Computed values

CdPbS2 (space group R3m, No. 160) was studied in PBEsol, where its calculated E_g^dir equals 1.825 eV.
Within PBE, scandium orthoniobate (space group Cmmm, No. 65) (+3% uniaxial deformation along [010]) is found to have a calculated band gap of 2.16 eV. Experimentally, ScNbO4 (P2/c) has an optical gap of 4.8 eV (from a fit with excitons, not a Tauc plot, at room temperature, by diffuse reflectance, on a powder).
Within PET-OMat-S (machine-learned potential), ZrTaCo6Al4 (space group Pmm2) is found to have a polycrystalline shear modulus in the Voigt-Reuss-Hill approximation of 68.99 GPa and an E_VRH of 181.3 GPa.
Ga3PAs2 (space group Imm2) was studied in GFN1-xTB (tight binding), where its volume equals 23.4 Å^3/atom.